First-principles data

Crystal	Space group	System	experiment	Theory	Result
Pd$_{2}$Cl$_{5}$F$_{3}$	Cm, monoclinic	-	-	DFT-PBEsol	highest zone-centre vibration of the computed cell 606.9 cm⁻¹; energy of mixing from PdF4 and PdCl4 in the I41md structure -8.803 meV/atom
AuCuGa$_{2}$Te$_{2}$Se$_{2}$	C2, monoclinic	-	-	DFT (r2SCAN)	highest zone-centre vibration of the computed cell 236.4 cm⁻¹; energy of mixing from AuCuGa2Te4 and AuCuGa2Se4 in the I-42m structure 10.91 meV/atom
Cd$_{3}$S$_{2}$Te	I$\bar{4}$m2, tetragonal	-	-	Stillinger-Weber (force field)	highest zone-centre vibration of the computed cell 372.9 cm⁻¹
LiAgAl$_{2}$Te$_{3}$Se	Cm, monoclinic	-	-	BEEF-vdW	highest zone-centre vibration of the computed cell 368.4 cm⁻¹; energy of mixing from LiAgAl2Se4 and LiAgAl2Te4 in the I-42m structure 8.076 meV/atom
1T-platinum disulfide	P$\bar{3}$m1, trigonal	-	-	HSE06+D3(BJ)	highest zone-centre vibration of the computed cell 391.1 cm⁻¹
MoIr3	Pm-3m	-	-	DFT (r2SCAN)	highest zone-centre vibration of the computed cell 192.5 cm⁻¹; Poisson's ratio (Hill average) 0.242; longitudinal speed of sound in a polycrystal 5.863 km/s; transverse speed of sound in a polycrystal 3.420 km/s; elastic Debye temperature 463.2 K
MnZnCl$_{2}$	C2/m, monoclinic	in the MnHgCl$_{2}$ lattice	-	DFT (r2SCAN)	highest zone-centre vibration of the computed cell 261.0 cm⁻¹; largest spin moment on one atom 4.554 μB
ZnHgSe2	Cmmm	-	-	AM05	highest zone-centre vibration of the computed cell 213.1 cm⁻¹
SbS$_{2}$	P2$_{1}$, monoclinic	in the AsS$_{2}$ lattice	-	rVV10	highest zone-centre vibration of the computed cell 463.0 cm⁻¹
Si2S3O	C2	-	-	DFT-PBEsol	highest zone-centre vibration of the computed cell 929.3 cm⁻¹; energy of mixing from SiS2 and SiO2 in the I-42d structure 66.61 meV/atom
YSbS4	P2/m	-	-	rVV10	highest zone-centre vibration of the computed cell 288.6 cm⁻¹
cuprous chromite	Cmcm, orthorhombic	uniaxially strained by +1.5% along [100]	CuCrO2 (R-3m): ordered moment = 2.8 μB (for Cr, give or take 0.2, the largest moment of an elliptical helix, at 5 K, by neutron diffraction, on a single crystal)	DFT (r2SCAN)	highest zone-centre vibration of the computed cell 740.9 cm⁻¹; largest spin moment on one atom 2.559 μB; energy relative to the unstrained cell 1.661 meV/atom; uniaxial stress, positive in tension 3.268 GPa
Sn$_{3}$C$_{2}$Ge	Cm, monoclinic	-	-	PET-MAD-S 1.6 (machine-learned potential)	highest zone-centre vibration of the computed cell 571.0 cm⁻¹
Rb$_{2}$Sb$_{2}$STe$_{2}$Se	P1, triclinic	-	-	DFT (r2SCAN)	highest zone-centre vibration of the computed cell 333.0 cm⁻¹
CsRbK$_{2}$Zn$_{2}$O$_{4}$	Amm2, orthorhombic	-	-	r2SCAN+D3(BJ)	highest zone-centre vibration of the computed cell 783.3 cm⁻¹; energy of mixing from RbKZnO2 and CsKZnO2 in the I4mm structure 3.571 meV/atom
La$_{3}$InCu$_{4}$O$_{8}$	R$\bar{3}$m, rhombohedral	-	-	DFT (r2SCAN)	highest zone-centre vibration of the computed cell 655.5 cm⁻¹; energy of mixing from LaCuO2 and InCuO2 in the R-3m structure 49.95 meV/atom